{"compound": "rhombohedral ordered Mg0.4Cd0.6S0.2Se0.8", "space_group": "No. 160", "method": "HSE", "calculated Eg (direct) [eV]": 2.018}
{"compound": "orthorhombic CuInTe2(100) surface", "space_group": "No. 31", "system": "slab thickness = 4.4 Å", "expt.": "bulk CuInTe2 (I-42d): band gap 1.06 eV", "method": "HISS+SOC", "calculated Eg (direct) [eV]": 1.681}
{"compound": "orthorhombic ordered Cd0.8Hg0.2S0.6Se0.4(100) surface", "space_group": "No. 44", "system": "slab thickness = 8.4 Å", "method": "r²SCAN", "calculated Eg (direct) [eV]": 1.697}
{"compound": "monoclinic PdSnS4", "space_group": "No. 10", "system": "2D form, layer count 2", "method": "HSE12s", "calculated Eg (direct) [eV]": 1.744}
{"compound": "BiF3", "space_group": "P-3c1", "system": "(0001) surface, 3.6 Å film", "method": "DFT-LDA", "calculated Eg (direct) [eV]": 3.453}
{"compound": "CdS", "space_group": "Pmmn", "system": "(010) surface, 19.1 Å film", "expt.": "bulk CdS (greenockite, P63mc): band gap 2.4 eV", "method": "HSE", "calculated Eg (direct) [eV]": 2.373}
{"compound": "LiAs", "space_group": "P21/c", "system": "(100) surface, 10.2 Å film", "method": "GGA-PBEsol", "calculated Eg (direct) [eV]": 0.886}
{"compound": "RbC", "space_group": "Pnma", "method": "HISS+SOC", "calculated Eg (direct) [eV]": 5.516}
{"compound": "tetragonal CaYSe2F", "space_group": "No. 129", "method": "BEEF-vdW", "remark": "doubtful: the gap is so narrow that the bands may be crossed or inverted", "calculated Eg (direct) [eV]": 0.163}
{"compound": "orthorhombic ZrCuGaSe3(010) surface", "space_group": "No. 63", "system": "slab thickness = 13.4 Å", "method": "HSE", "calculated Eg (direct) [eV]": 1.103}
{"compound": "monoclinic TiSn4S9Se", "space_group": "No. 8", "system": "2D form, number of layers: 1", "method": "HSE06+D3(BJ)", "remark": "doubtful: differences from other cells or methods may come from unequal k-meshes, smearings or other settings", "calculated Eg (direct) [eV]": 1.596}
{"compound": "tetragonal K2PtH4(100) surface", "space_group": "No. 136", "system": "slab thickness = 11.1 Å", "method": "TM", "calculated Eg (direct) [eV]": 2.994}
{"compound": "monoclinic Ag2TeO3(001) surface", "space_group": "No. 14", "system": "slab thickness = 10.8 Å", "method": "MS1", "calculated Eg (direct) [eV]": 2.111}
{"compound": "monoclinic Sb2SSeTe", "space_group": "No. 12", "system": "2D form, number of layers: 1", "method": "rVV10", "calculated Eg (direct) [eV]": 0.782}
{"compound": "monoclinic CsRb2LaF6(010) surface", "space_group": "No. 12", "system": "slab thickness = 7.0 Å", "method": "r²SCAN", "calculated Eg (direct) [eV]": 6.068}
{"compound": "orthorhombic ordered In0.5Ga0.5P", "space_group": "No. 26", "expt.": "In0.5Ga0.5P (alloy, F-43m): band gap 1.9 eV (298 K, direct, disordered, lattice-matched to GaAs, spectroscopic ellipsometry)", "method": "HSE", "calculated Eg (direct) [eV]": 1.852}
{"compound": "monoclinic In2Te(110) surface", "space_group": "No. 12", "system": "slab thickness = 8.2 Å", "method": "HSE", "calculated Eg (direct) [eV]": 0.643}
{"compound": "tetragonal Tl4InBr5(110) surface", "space_group": "No. 87", "system": "slab thickness = 7.3 Å", "method": "HISS+SOC", "calculated Eg (direct) [eV]": 2.929}
{"compound": "triclinic Sc3AuO6", "space_group": "No. 2", "method": "HSE", "calculated Eg (direct) [eV]": 3.716}
{"compound": "GeSe", "space_group": "Imm2", "system": "(100) surface, 11.3 Å film", "expt.": "bulk GeSe (orthorhombic layered, Pnma): smallest direct gap 1.21 eV (300 K, photoreflectance)", "method": "HSE", "calculated Eg (direct) [eV]": 1.423}
{"compound": "monoclinic Li2NbO3", "space_group": "No. 12", "method": "r2SCAN+D3(BJ)-ATM", "calculated Eg (direct) [eV]": 1.194}
{"compound": "monoclinic AgGaTe2(010) surface", "space_group": "No. 14", "system": "slab thickness = 12.2 Å", "expt.": "bulk AgGaTe2 (chalcopyrite, I-42d): band gap 1.32 eV (298 K, direct)", "method": "HISS", "calculated Eg (direct) [eV]": 2.208}
{"compound": "orthorhombic Cs2PdS2(100) surface", "space_group": "No. 36", "system": "slab thickness = 7.4 Å", "method": "HSE", "calculated Eg (direct) [eV]": 1.631}
{"compound": "monoclinic CdHgZnS3", "space_group": "No. 4", "method": "DFT-LDA", "calculated Eg (direct) [eV]": 0.557}